crystal, symmetry, case, measured, method, volume [Å³/atom]
orthorhombic Fe-Co-Pt-Ni compound Fe2Co3Pt2Ni, Amm2, -, -, PET-OMat-S (machine-learned potential), 12
tetragonal Sn3SeTe2, I4/mmm, pressurized to 1 GPa, -, SevenNet-0 (machine-learned potential), 31
tetragonal Nb-Co-Al compound NbCo4Al3, P4/mmm, -, -, HISS, 12
La2Pt5Si2, P4/mmm, -, -, vdW-DF3-opt2, 19
rock-salt GaTe, -, -, GaTe (C2/m): volume = 29.94 Å³/atom (diffraction), DFT-LDA, 24
Pb4GeS5, I4, -1.6% biaxial strain in the (001) plane, -, r²SCAN, 25
Y6C2N, C2/m, -1.5% biaxial strain in the (010) plane, -, r²SCAN, 22
hexagonal Mo4AlGeC2, P-6m2, +2.4% (10-10) biaxial strain, -, r²SCAN, 14
orthorhombic BeCd3TeS3, Amm2, -, -, PET-OMAD-S+D3(BJ) (machine-learned potential), 23
tetragonal Mn-Ag compound Mn3Ag2, I4/mmm, -, -, HISS, 19
L12 VPt3, -, +3% (001) biaxial strain, unstrained VPt3 (Pm-3m): volume = 14.59 Å³/atom (diffraction), r²SCAN, 15
rhombohedral In4GaP4Bi, R3m, -3% (0001) biaxial strain, -, r²SCAN, 26
trigonal SnAs4Se7, P-3m1, -, -, rev-vdW-DF2, 24
hexagonal LiO, P63/mmc, -1.5% uniaxial strain along [1-100], unstrained LiO (P63/mmc): volume = 8.47 Å³/atom (diffraction), MACE-MPA-0 (machine-learned potential), 9
tetragonal Sr-Mg-Hg compound SrMg2Hg2, I4/mmm, -, -, BLYP, 29
cubic Ti-Ir-Cu-In compound TiIrCuIn, F-43m, +1.6% (111) biaxial strain, -, r²SCAN, 16